Simulation summary

We ran PBEsol on YInGaN3 (C2/m) (at a pressure of 12 GPa) and found that its unit-cell edge length a is 13.89 Å, its lattice parameter b is 3.250 Å, its c is 6.353 Å, its D_calc is 7.536 g/cm^3, its average distance from each atom to its closest neighbor is 2.152 Å and its minimum first-shell coordination distance d_min of N is 2.104 Å. When PdNi (Pmmn) (collinear AFM, moments changing sign from one (110) plane to the next) is calculated with r2SCAN, the maximum spin magnetic moment on a single atom is 0.881 μ_B. When CoAg2Al (P3m1) (at 10 GPa) is calculated with PBE, the mean density of states in a window of roughly ±0.2 eV centred on E_F is 0.592 states/eV per atom, the average v_F is 4.225 10⁵ m/s, the near-E_F spin polarization is -28.02 % and the maximum spin magnetic moment on a single atom is 0.935 μ_B. When zinc blende cadmium telluride is calculated with PBE (remark: doubtful: the differences between the cells may be largely numerical noise or rounding; without LO-TO splitting), the highest Γ-point phonon frequency is 146 cm^-1. In the lab, it shows a highest zone-centre phonon of 141 cm⁻¹ (Raman scattering). When Ti3SSe5 (P3m1) is calculated with HSEsol, the calculated energy gap is 0.00 eV. We ran PBE on CoFe (C2/m) (remark: doubtful) and found that its mean density of states in a window of roughly ±0.4 eV centred on E_F is 1.407 states/eV per atom, its near-E_F spin polarization is -23.91 % and its maximum spin magnetic moment on a single atom is 2.522 μ_B. In the lab, CoFe (Pm-3m) shows an ordered moment of 2.9 μB (for Fe, ordered alloy, neutron diffraction and magnetometer). When PdNiSi2 (P21/m) is calculated with WC, the volume per atom is 13.4 A^3/atom. When HfGe3O8 (Pmmm) is calculated with PBE, the volume per atom is 10.6 A^3/atom. When BiGaSe2Te (P3m1) (at a pressure of 1 GPa) is calculated with r²SCAN+D3(BJ), the unit-cell edge length a is 3.996 Å, the c is 28.53 Å, the D_calc is 7.122 g/cm^3, the average distance from each atom to its closest neighbor is 2.790 Å, the minimum first-shell coordination distance d_min of Ga is 2.575 Å and the maximum first-shell bond length around gallium is 2.878 Å. We ran MACE-MPA-0 (machine-learned potential) on IrPtCu6 (P-6m2) and found that its C44 is 39.99 GPa. When Hg7ZnSe3Te5 (R3m) is calculated with PBEsol, the calculated energy gap is 0.00 eV. When ZnSnO2 (P4mm) is calculated with r2SCAN (remark: doubtful: it includes the strain energy of another functional's geometry), the ΔH_f is -1.27 eV/atom. When a sheet of ZrS2 (+2% biaxial strain in its plane) is calculated with HSE06@PBE, the E_vac − E_VBM is 7.14 eV. When Zr3HfO8 (P-4m2) (+1.5% isotropic strain within the (110) plane) is calculated with SevenNet-0 (machine-learned potential), the E_strained − E_unstrained is 5.159 meV/atom and the mean in-plane stress σ_∥ (positive = tensile) is 4.604 GPa. We ran SCAN on CsInNb2O7 (P4/mmm) (on the lattice of CsLaNb2O7) and found that its calculated energy gap is 0.41 eV. When InAl5N6 (P3m1) is calculated with LDA (remark: doubtful: it includes the strain energy of another functional's geometry), the ΔH_f is -1.39 eV/atom.